Calculated properties

Formula & Symmetry & System & Theory & Remark & Result & measured \\
\hline
MoZrS2Te2 & #187 & - & r2SCAN+rVV10 & - & lowest optical phonon frequency at Γ (imaginary shown as negative) 25.31 1/cm & - \\
V2W4CN & #164 & - & AM05 & - & near-Fermi-level density of states (DOS, window half-width ≈ 0.2 eV) 0.777 states/eV per atom & - \\
K3F2Br & #71 & - & hybrid DFT (HSE06) & - & E_f -2.48 eV per atom & - \\
Zn3Be3S4Te2 & #156 & - & DFT (r2SCAN) & - & lowest optical phonon frequency at Γ (imaginary shown as negative) 41.45 1/cm; Tr(κL)/3 at room temperature 13.37 W m⁻¹ K⁻¹; κph(300 K) perpendicular to the c axis 15.41 W m⁻¹ K⁻¹; mean phonon thermal conductivity κph at room temperature, excluding phonon-isotope scattering 14.32 W m⁻¹ K⁻¹ & - \\
SnAuCu & #107 & - & SevenNet-0 (machine-learned potential) & - & c44 6.95 GPa; Poisson's ratio from the Hill-averaged bulk and shear moduli 0.455 & - \\
Ga5InBAs7 & #160 & +1.5% uniaxial strain along [0001] & HISS & - & calculated direct band gap 0.403 eV; strain energy 2.566 meV atom⁻¹; applied uniaxial stress (σ > 0 for tension) 2.501 GPa & - \\
In4PN2Sb & #115 & - & PET-OMAD-S (machine-learned potential) & without LO-TO splitting & top zone-centre optical mode 448 1/cm & - \\
cubic GeTe & Fm-3m & - & r2SCAN+rVV10 & - & average volume per atom 26.1 Å³ per atom & volume 27.27 Å³/atom (diffraction) \\
BiCuOTe & #129 & -1.5% uniaxial strain along [100] & v2-sregTM & - & near-Fermi-level density of states (DOS, window half-width ≈ 0.2 eV) 0.075 states/eV per atom & - \\
Mn6Ta3ZrHf2 & #65 & - & DFT (PBEsol) & doubtful: it relaxed to a cell whose proportions differ from the given one's by over 8% & E_f -0.20 eV per atom & - \\
N2O & #62 & at 4 GPa & PET-OMAD-S+D3(BJ) (machine-learned potential) & without LO-TO splitting & top zone-centre optical mode 2367 1/cm & - \\
CaHOF & #160 & +1.6% biaxial strain in the (0001) plane, other dimensions held & DFT (PBEsol) & - & low-frequency dielectric constant 5.9 & - \\